First-principles data

* Ga2PSb (R3m), -3% biaxial strain in the (0001) plane: PET-MAD-S 1.6 (machine-learned potential) mean atomic volume 23.3 A^3/atom
* LiZnP (F-43m): DFT (PBEsol) mean atomic volume 15.2 A^3/atom [experiment: volume 16.08 Å³/atom (diffraction)]
* CdSSeZn (Pmm2): DFT (r2SCAN) mean atomic volume 23.9 A^3/atom
* Sr2IrO4 (distrontium iridium tetroxide) (I4/mmm), at 6 GPa: SevenNet-0 (machine-learned potential) mean atomic volume 13.7 A^3/atom [experiment: Sr2IrO4 (I41/acd) at ambient pressure: volume 13.89 Å³/atom (diffraction)]
* As2Ga4PSb (Amm2), +2% uniaxial strain along [010]: DFT (PBE) mean atomic volume 24.8 A^3/atom
* GaHgInTe4 (C2): DFT (PBEsol) mean atomic volume 32.5 A^3/atom
* rutile tantalum dioxide (P42/mnm): PET-OMat-S (machine-learned potential) mean atomic volume 11.9 A^3/atom [experiment: TaO2 (I41/a): volume 11.31 Å³/atom (diffraction)]
* Ni (nickel) (Im-3m): SCAN mean atomic volume 10.4 A^3/atom [experiment: Ni (Fm-3m): volume 10.94 Å³/atom (293 K, diffraction)]
* MgSe2Zn (P3m1), -1.6% biaxial strain in the (0001) plane: PBEsol+D3(BJ) mean atomic volume 23.7 A^3/atom
* Cl2LiNa (P4/mmm), -4.5% biaxial strain in the (001) plane: DFT (PBE) mean atomic volume 19.1 A^3/atom
* HfWMo2N4 (P2/m), at 4 GPa: PET-MAD-S 1.6 (machine-learned potential) mean atomic volume 10.3 A^3/atom
* Co (cobalt) (Fm-3m): SCAN mean atomic volume 10.7 A^3/atom [experiment: volume 11.13 Å³/atom (291 K, diffraction)]
* Cl2INa3 (P-3m1): PET-MAD-S 1.6 (machine-learned potential) mean atomic volume 25.5 A^3/atom
* CdTe2Zn (R3m): DFT (PBE) mean atomic volume 33.3 A^3/atom
* TaMo (Cmmm), +1.6% biaxial strain in the (001) plane: EAM (force field) mean atomic volume 16.9 A^3/atom
* AlAsBi2In2 (P3m1), at 2 GPa: DFT (PBE) mean atomic volume 32.8 A^3/atom